DFT results

1. antiperovskite Mn<sub>4</sub>N (space group No. 221): MS-B86bl volume 12.4 Å³/atom [expt.: volume 11.57 Å³/atom (diffraction)]
2. cubic Zn<sub>4</sub>Te<sub>3</sub>O (space group No. 215): OFR2 volume 22.9 Å³/atom
3. GaAl2P2As (space group I-4m2), +4.5% biaxial strain in the (001) plane: mBEEF volume 22.2 Å³/atom
4. zincblende ZnSe: DFT-LDA volume 21.5 Å³/atom [expt.: volume 22.76 Å³/atom (diffraction)]
5. orthorhombic Pd<sub>2</sub>B (space group No. 58): r2SCAN+SOC volume 12.7 Å³/atom [expt.: volume 12.47 Å³/atom (diffraction)]
6. kesterite-type Cu<sub>2</sub>ZnGeTe<sub>4</sub>, uniaxially strained by +1% along [100]: HISS+SOC volume 27.3 Å³/atom
7. monoclinic Cu<sub>4</sub>AlGaS<sub>6</sub> (space group No. 8): r2SCAN+D4 volume 17.9 Å³/atom
8. tetragonal ZrTiAg (space group No. 123): optB86b-vdW volume 18.9 Å³/atom
9. moncheite (PtTe<sub>2</sub>), uniaxially strained by -1% along [11-20]: DFT-LDA volume 24.1 Å³/atom [expt.: unstrained PtTe2 (P-3m1): volume 24.43 Å³/atom (diffraction)]
10. tetragonal Mg<sub>4</sub>IrCu (space group No. 97), 7.5 GPa: vdW-DF3-opt2 volume 16.5 Å³/atom
11. trigonal GaAl<sub>3</sub>As<sub>2</sub>Sb<sub>2</sub> (space group No. 156): HSE06 hybrid DFT volume 26.1 Å³/atom
12. tetragonal Ca<sub>3</sub>BiBrCl<sub>2</sub> (space group No. 123): HSE06 hybrid DFT volume 32.1 Å³/atom